Computed values

SCAN run on α-Ti finished: bulk modulus = 118 GPa [experiment: bulk modulus = 106 GPa (hcp)]
optB88-vdW, Reuss's bound, as under hydrostatic pressure run on alpha-quartz-type GaAsO4 finished: bulk modulus = 37 GPa
r2SCAN0, Reuss's bound, as under hydrostatic pressure run on BaMgF4 in Cmc21 finished: bulk modulus = 59 GPa [experiment: bulk modulus = 60.65 GPa (orthorhombic, 293 K, adiabatic, Hill average of measured single-crystal constants, ultrasonic pulse)]
PET-OMAD, Reuss's bound at 300 K, on a structure that the potential relaxed and DFT didn't run on alpha-Sn in Fd-3m, No. 227 finished: bulk modulus = 38 GPa [experiment: bulk modulus = 42.6 GPa (α (diamond cubic))]
PBE+D3 run on c-BP finished: bulk modulus = 170 GPa [experiment: bulk modulus = 173 GPa (zinc blende, elastic measurements)]
PBE+D3 run on rock-salt LiBr in Fm-3m, No. 225 finished: bulk modulus = 31 GPa [experiment: bulk modulus = 23.8 GPa (rocksalt, 293 K)]
DFT-LDA run on forsterite (Mg2SiO4) finished: bulk modulus = 137 GPa [experiment: bulk modulus = 128.6 GPa (300 K, adiabatic)]
r2SCAN+rVV10 run on rock-salt EuSe in Fm-3m, No. 225 finished: bulk modulus = 50 GPa [experiment: bulk modulus = 52 GPa (high-pressure compression)]
r2SCAN+D4, Reuss's bound, as under hydrostatic pressure run on Na2Mg(CO3)2 in R-3, No. 148 finished: bulk modulus = 75 GPa [experiment: bulk modulus = 68.6 GPa (single crystal, synchrotron single-crystal XRD in a diamond-anvil cell)]
revPBE+D3 run on Cs2AgBiCl6 double perovskite in Fm-3m, No. 225 finished: bulk modulus = 24 GPa
HSEsol run on FeOCl in Pmmn finished: bulk modulus = 26 GPa [experiment: bulk modulus = 45 GPa (FeOCl type, 6 K, XRD equation of state)]
HSE06+D3 run on K2Mg(CO3)2 in R-3m, No. 166 finished: bulk modulus = 67 GPa [experiment: bulk modulus = 57 GPa (single crystal, synchrotron single-crystal XRD in a diamond-anvil cell)]